[r2SCAN+U] Ni3Mn2GeO8 (R3m): shear modulus = 67 GPa, Young's modulus = 178 GPa
[r2SCAN+rVV10] As₂Te₃ (R3c): volume = 33.8 Å³ per atom [experiment: As2Te3 (C2/m): volume = 28.45 Å³/atom (diffraction)]
[r2SCAN+rVV10] Ni₃WP₄ (P6̄m2): density = 7.82 g/cm³, cohesive energy = 5.09 eV/atom, states at Fermi level = 0.367 per eV per atom
[PBE0] Ruddlesden-Popper Sr2TiO4 (I4/mmm): volume = 13.5 Å³ per atom [experiment: volume = 13.58 Å³/atom (diffraction)]